YCu2 (Imma) by r²SCAN → mean atomic volume 17.6 Å³ per atom; vs experimental value: volume = 18.07 Å³/atom (diffraction)
EuEr2S4 (Pnma) by r²SCAN → bulk modulus K 66 GPa
Y6Ir5 (C2/m) by HSE06, intrinsic part, bands filled at 300 K → spin Hall conductivity σSH from the HSE06 hybrid functional 344 ħ/e S/cm, unconventional spin Hall conductivity (HSE06, spin polarisation along the spin flow) 132 ħ/e S/cm
thulium(III) telluride (Fddd) by r2SCAN+rVV10 → bulk modulus K 39 GPa